DFT results

* orthorhombic Na<sub>2</sub>S<sub>3</sub> in Cmc2<sub>1</sub>: PBE theoretical E<sub>g</sub>^dir 1.312 eV
* trigonal VSn<sub>3</sub>S<sub>7</sub>Se in P3m1, (0001) in-plane biaxial strain of +1%: r2SCAN magnetic moment 0.1 μB per atom
* tetragonal SrCaTiSnO<sub>6</sub> in I-4: PBE lattice parameter a 5.580 Å, c lattice constant 8.069 Å, volumetric mass density 5.160 g/cm^3, average nearest-neighbor distance 2.095 Å, shortest Sr–neighbor distance in the first coordination shell 2.601 Å, longest Sr–neighbour distance in the first coordination sphere 3.093 Å
* tetragonal Cs<sub>2</sub>HgInBr<sub>6</sub> in P4/mmm: PBEsol (remark: doubtful) D(E) averaged from about 0.2 eV below to about 0.2 eV above E<sub>F</sub> 0.107 states/eV per atom
* m-ZrO<sub>2</sub>, (001) in-plane biaxial strain of +1.5%: PBEsol volume 12 Å3/atom; vs experiment: unstrained ZrO2 (P21/c): volume 11.70 Å³/atom (diffraction)
* tetragonal Cr<sub>4</sub>MnFeB<sub>4</sub> in P4/m, +1.5% uniaxial deformation along [001]: CHGNet 0.3.0 (machine-learned potential) volume 9 Å3/atom
* tetragonal SrZrO3 in I4/mcm: PW91 (remark: doubtful: it includes the strain energy of another functional's geometry) total-energy difference E − E_Pm-3m -34.05 meV atom⁻¹
* TiSn3Se8 in C2/m, -1% biaxial strain in the (100) plane: r2SCAN+D3(BJ) elastic strain energy 1.942 meV atom⁻¹, half-trace of the in-plane stress tensor (compression negative) -1.178 GPa
* tetragonal ordered KTa<sub>0.5</sub>Nb<sub>0.5</sub>O<sub>3</sub> in P4mm: r2SCAN volume 13 Å3/atom
* tetragonal HfAu<sub>2</sub> in I4/mmm, under 4 GPa: r2SCAN (remark: without LO-TO splitting) highest Γ-point phonon frequency 152 cm-1
* orthorhombic GeSi<sub>2</sub>O<sub>6</sub> in C222, +3% uniaxial deformation along [001], cell otherwise fixed: PET-OMAD-S+D3(BJ) (machine-learned potential) elastic strain energy 6.634 meV atom⁻¹, axial stress under uniaxial loading (tensile positive) 4.869 GPa
* trigonal ordered PtS<sub>0.2</sub>Se<sub>1.2</sub>Te<sub>0.6</sub> in P3m1, (0001) in-plane biaxial strain of +1%: r2SCAN+D3(BJ) volume 22 Å3/atom
* orthorhombic ordered Hf<sub>0.5</sub>Ti<sub>0.5</sub>N in Pmmn: PET-OMAD-S (machine-learned potential) volume 10 Å3/atom
* monoclinic Fe<sub>6</sub>Co in C2/m, (001) in-plane biaxial strain of +1.6%: PBE (remark: doubtful) spin polarization ratio near the Fermi energy 15.61 %
* L10 NiFe in P4/mmm, +2% uniaxial deformation along [001]: LDA volume 10 Å3/atom; vs experiment: unstrained NiFe (P4/mmm): volume 11.49 Å³/atom (diffraction)
* CuPt-ordered InP<sub>0.5</sub>As<sub>0.5</sub>, (0001) in-plane biaxial strain of -1%: PBE elastic strain energy 2.025 meV atom⁻¹, half-trace of the in-plane stress tensor (compression negative) -1.180 GPa
* rhombohedral Mg<sub>2</sub>HfSiO<sub>6</sub> in R3, +2.4% uniaxial deformation along [0001]: PBE elastic strain energy 3.707 meV atom⁻¹, axial stress under uniaxial loading (tensile positive) 5.081 GPa
* cubic PbHfO<sub>3</sub> in Pm-3m: WC electron band mass 0.26 m0
* orthorhombic FeCoPdNi in Pmmm: BLYP D(E) averaged from about 0.2 eV below to about 0.2 eV above E<sub>F</sub> 0.714 states/eV per atom, spin polarization ratio near the Fermi energy -63.18 %, maximum site-projected spin moment 2.902 μ_B
* hexagonal Au<sub>2</sub>AgSn in P-6m2: PBE E<sub>form</sub> 0.0 eV atom⁻¹
* rhombohedral ordered Zr<sub>0.5</sub>Ti<sub>0.5</sub>N in R-3m: PBEsol volume 11 Å3/atom
* trigonal ordered TlGaSe<sub>1.5</sub>Te<sub>0.5</sub> in P3m1: MACE-MPA-0+D3(BJ) (machine-learned potential) (remark: without LO-TO splitting) highest Γ-point phonon frequency 268 cm-1
* orthorhombic Mn<sub>3</sub>AuZn<sub>2</sub> in Cmmm: PBEsol theoretical band gap 0.0 eV
* rhombohedral ordered HgS<sub>0.5</sub>Se<sub>0.5</sub> in R3m: r2SCAN lowest optical-branch frequency at the BZ center (negative for an imaginary mode) 19.00 cm-1